Compound	Space group	System	Method	Remark	VBM depth below vacuum [eV]	measured
4H-cadmium diiodide	P6_3mc	2D sheet, 1-layer slab	PBE+D3(BJ)	-	6.28	-
CdCl2-type cadmium dibromide	-	2D sheet, 3 ML	LDA	-	7.21	-
ordered HgSe0.5Te0.5(11-20)	P3m1	6.6 Å thick	LDA	-	5.48	-
Ga2PAs	Pmn21	(100) surface, 4.0 Å film	PBE	-	5.63	-
t-hafnium(IV) oxide(100)	-	3.6 Å thick	PBE0@PBE	-	7.62	-
titanium(IV) oxide-II(100)	Pbcn	9.1 Å thick	r2SCAN	-	8.18	TiO2 (anatase, I41/amd): ionisation energy 7.3 eV (valence band maximum relative to vacuum)
Al1 As3 Ga2(010)	Imm2	6.0 Å thick	PBE+D3	-	5.23	-
rutile tin(IV) oxide(100)	P4_2/mnm	4.8 Å thick	HSE06@PBE	-	9.37	SnO2 (rutile, P42/mnm): ionisation energy 8.5 eV
Cl1 Li1 N1 Y1(11-20)	R3m	7.0 Å thick	HSE06@PBE	-	4.39	-
monoclinic zirconium(IV) oxide(010)	P2_1/c	10.4 Å thick	HSE06@PBE	-	4.77	-
HfSSe	P3m1	sheet, 2 layers	HSE06@PBE	-	6.14	-
ordered SnSe0.75S1.25	Cm	2D sheet, 2 ML	PBE+D3(BJ)	doubtful	6.28	-